{"formula": "LiYSSe", "sg": "R3m, rhombohedral", "xc": "r2SCAN+D3(BJ)", "V/N [Å^3/atom]": 21}
{"formula": "ordered Cs0.25K0.75H", "sg": "I4/mmm, tetragonal", "xc": "PET-OMat-S+D3(BJ) (machine-learned potential)", "remark": "without LO-TO splitting", "maximum zone-center phonon frequency (no LO-TO splitting) [1/cm]": 705}
{"formula": "VSn2S5Se", "sg": "P3m1, trigonal", "xc": "r2SCAN+D3(BJ)", "enthalpy of formation [eV atom⁻¹]": -0.7}
{"formula": "ordered Zn0.5Cd0.5S0.5Se0.5", "sg": "Cm, monoclinic", "case": "at 0.5 GPa", "xc": "HSE06", "computed band gap [eV]": 2.1, "measured": "Zn0.5Cd0.5S0.5Se0.5 (wurtzite, P63mc): band gap = 2.43 eV (film, 300 K, optical transmission)"}
{"formula": "Li2GeSSe2", "sg": "Cmc21, orthorhombic", "xc": "r²SCAN", "remark": "without LO-TO splitting", "maximum zone-center phonon frequency (no LO-TO splitting) [1/cm]": 353}
{"formula": "HgInPTe", "sg": "R3m, rhombohedral", "xc": "WC", "enthalpy of formation [eV atom⁻¹]": -0.1}
{"formula": "intermetallic TiNbGa6", "sg": "P4/mmm, tetragonal", "xc": "SevenNet-0 (machine-learned potential)", "second-order elastic constant C44 [GPa]": 23.74, "ν (Hill average)": 0.373, "polycrystalline P-wave velocity [km s⁻¹]": 4.586, "transverse wave speed cT in a polycrystalline solid [km s⁻¹]": 2.064, "θD^el [K]": 274.9}
{"formula": "BaCuAuF6 (barium copper gold fluoride)", "sg": "C2, monoclinic", "xc": "SevenNet-0 (machine-learned potential)", "V/N [Å^3/atom]": 17}
{"formula": "intermetallic LaCd5", "sg": "P6/mmm, hexagonal", "case": "lattice parameters set to LaAg5 values", "xc": "optB88-vdW", "D(E) averaged from about 0.2 eV below to about 0.2 eV above EF [states/eV per atom]": 0.412}
{"formula": "La2FeAlO6", "sg": "I4/m", "xc": "HSE06", "remark": "not the ground state", "lowest zone-center optical phonon frequency (negative if imaginary) [1/cm]": -83.07}
{"formula": "RuIr3", "sg": "Cmmm", "xc": "r2SCAN+SOC", "enthalpy of formation [eV atom⁻¹]": 0.0}
{"formula": "Rb2NaRhH6 (rubidium sodium rhodium hydride)", "sg": "P-3m1, trigonal", "xc": "PBEsol", "second-order elastic constant C44 [GPa]": 4.14, "highest Γ-point phonon frequency of the simulation cell [1/cm]": 1835, "ν (Hill average)": 0.231, "polycrystalline P-wave velocity [km s⁻¹]": 2.920, "transverse wave speed cT in a polycrystalline solid [km s⁻¹]": 1.726, "θD^el [K]": 219.0}
{"formula": "ordered Sn0.75Ge0.25O", "sg": "I4mm, tetragonal", "xc": "r2SCAN+rVV10", "highest Γ-point phonon frequency of the simulation cell [1/cm]": 550.8}
{"formula": "Ca2CdSeO6", "sg": "R-3, rhombohedral", "xc": "SCAN+rVV10", "effective mass of electrons [mₑ]": 0.48}
{"formula": "CdGa2Se2 (cadmium gallium selenide)", "sg": "R-3m, rhombohedral", "xc": "HSE06", "V/N [Å^3/atom]": 29}
{"formula": "Ga2Al5P7 (gallium aluminum phosphide)", "sg": "R3m, rhombohedral", "xc": "PBEsol", "lowest zone-center optical phonon frequency (negative if imaginary) [1/cm]": 49.47, "⟨ε∞⟩": 8.932, "average κL at room temperature [W/m-K]": 42.81, "basal-plane (⊥ c) lattice thermal conductivity at room temperature [W/m-K]": 50.67, "phonon thermal conductivity along the c-axis at room temperature [W/m-K]": 27.08, "mean κ_lat of the monoisotopic crystal at room temperature [W/m-K]": 43.62}